| Compound | Symmetry | System | Method | Remark | Result | lab value |
|---|---|---|---|---|---|---|
| ScBiO3 | Cc | +3% biaxial strain in the (001) plane | PET-OMAD-S (machine-learned potential) | - | lowest q = 0 optical phonon frequency ν<sub>opt</sub> (minus sign if imaginary) 18.16 1/cm | - |
| zinc monoselenide (ZnSe) | - | - | PET-OMAD-S (machine-learned potential) | - | directionally averaged lattice thermal conductivity κ<sub>L</sub> at 300 K 18.46 W/mK; isotopically pure lattice thermal conductivity κ<sub>pure</sub> at 300 K, averaged over x, y and z 19.38 W/mK | thermal conductivity = 19 W/(m K) (300 K) |
| FeNi2MgN | P4/mmm | - | PBEsol | - | mean atomic volume 10.6 Å³/atom | - |
| CdBiP | I212121 | - | SCAN | doubtful: it includes the strain energy of another functional's geometry | formation energy from the elements 0.07 eV atom⁻¹ | - |
| Lu<sub>2</sub>AsBi | #166 | - | r²SCAN | without LO-TO splitting | maximum zone-center phonon frequency (no LO-TO splitting) 168 1/cm | - |
| Zr<sub>3</sub>GaC (zirconium gallium carbide) | #221 | - | PET-MAD-S 1.6 (machine-learned potential) | without LO-TO splitting | maximum zone-center phonon frequency (no LO-TO splitting) 605 1/cm | - |
| Ba<sub>3</sub>Bi<sub>2</sub>O<sub>5</sub>Se | #123 | - | r²SCAN | without LO-TO splitting | maximum zone-center phonon frequency (no LO-TO splitting) 586 1/cm | - |
| Cu<sub>3</sub>TaSe<sub>3</sub>Te | #160 | - | AM05+U | - | electron band mass 0.98 m_0 | - |
| SrCa5P3At3 | Cm | at 1.5 GPa | r²SCAN | - | distance from P to its farthest first-shell neighbor 2.973 angstrom; volume change -3.983 % | - |
| ZnSc2SeS3 | Cm | - | SevenNet-0 (machine-learned potential) | - | Voigt–Reuss–Hill shear modulus 12.20 GPa; Hill-averaged Young's modulus 32.38 GPa; ν (Hill average) 0.328; longitudinal wave speed c<sub>L</sub> in a polycrystal 4.026 km s⁻¹; isotropic aggregate V<sub>S</sub> 2.039 km s⁻¹; Debye temperature (elastic) 227.6 K | - |
| Mg4Si3GeN8 | P1 | +1.2% uniaxial strain along [010] | PBEsol | without LO-TO splitting | maximum zone-center phonon frequency (no LO-TO splitting) 915 1/cm | - |
| Au<sub>2</sub>CuAl intermetallic | #123 | on the lattice of Pt2CuAl | HSEsol | - | calculated electronic band gap 0.00 eV | - |